Computed values

Formula, Space group, System, Functional, V/N [Å³/atom], measured
HfTi2O6, C2, -, MACE-MPA-0 (machine-learned potential), 21, -
B2 CoFe, Pm-3m, -, GGA-PBE, 12, volume = 11.66 Å³/atom (diffraction)
hexagonal molybdenum phosphide, -, -3% biaxial strain in the (0001) plane, WC, 14, unstrained MoP (P-6m2): volume = 14.35 Å³/atom (diffraction)
bcc niobium, -, -, CHGNet 0.3.0 (machine-learned potential), 18, volume = 18.07 Å³/atom (diffraction)
HfZrSnO6, P3m1, at 7.5 GPa, PET-OMat-S (machine-learned potential), 11, -
Ga3AlN4, P3m1, -, PET-OMat-S (machine-learned potential), 11, -
Cd3Se2Te, P3m1, -, GGA-PBEsol, 30, -
RhCd2, P4/mmm, -, WC, 20, -
MgZnSe2, Cm, -, MACE-MPA-0 (machine-learned potential), 26, -
SiGe5N8, R-3m, -, MACE-MPA-0 (machine-learned potential), 10, -
SRO (SrRuO3), I4/mcm, +2% biaxial strain in the (001) plane, GGA-PBE, 13, unstrained SrRuO3 (Pnma): volume = 12.08 Å³/atom (diffraction)
ferroelectric LiTaO3, R3c, +0.5% biaxial strain in the (0001) plane, PET-MAD-S 1.6 (machine-learned potential), 11, "unstrained LiTaO3 (R3c): volume = 10.57 Å³/atom (293 K, diffraction)"
calcite-type gallium borate, -, -, MACE-MPA-0 (machine-learned potential), 9, "volume = 8.53 Å³/atom (100 K, diffraction)"
nickel trialuminide (NiAl3), R-3m, -1.5% biaxial strain in the (0001) plane, EAM (force field), 14, -
ScBSe3, I-4m2, -, GGA-PBE, 21, -
Co2Ni3Si10, Immm, +3% uniaxial strain along [100], GGA-PBEsol, 13, -
AgBS2, R3m, -, vdW-DF, 18, -
cadmium selenide (CdSe), P3221, -, PBE+D3(BJ), 24, CdSe (P63mc): volume = 28.05 Å³/atom (diffraction)
ThCu2Ge2, P4/nmm, -, r²SCAN, 18, -
Al3AgSn, Cm, -, GGA-PBEsol, 19, -
Sn7Si5, P3m1, -, SevenNet-l3i5 (machine-learned potential), 29, -
Na3Li2F5, R-3m, -, PET-MAD-S 1.6 (machine-learned potential), 10, -
1T-tin diselenide, P-3m1, -, optB88-vdW, 27, volume = 25.74 Å³/atom (diffraction)
Sc2InN3, Immm, -2% uniaxial strain along [010], PET-OMAD-S+D3(BJ) (machine-learned potential), 11, -
AlB7N8, Pmm2, -, rev-vdW-DF2, 9, -
GeSn2N4, P21/m, +3% biaxial strain in the (001) plane, PET-OMat-S (machine-learned potential), 16, -
tetradymite-type Sb2SeTe2, -, +1.5% uniaxial strain along [11-20], PET-MAD-S 1.6+D3(BJ) (machine-learned potential), 31, "unstrained Sb2SeTe2 (R-3m): volume = 30.32 Å³/atom (302 K, diffraction)"
Cd4Hg2SSe5, P3m1, +1.6% biaxial strain in the (11-20) plane, PBE+D3, 29, -
Ru2CuAl, Pmn21, -, GGA-PBEsol, 13, -
Ta2VN3, P-6, -0.75% biaxial strain in the (0001) plane, PET-OMat-S (machine-learned potential), 11, -
YCu, Pm-3m, -, PET-OMat-S (machine-learned potential), 21, -
α-AuO2F6, -, at 2 GPa, r²SCAN+D3(BJ), 12, AuO2F6 (P-1) at ambient pressure: volume = 13.06 Å³/atom (diffraction)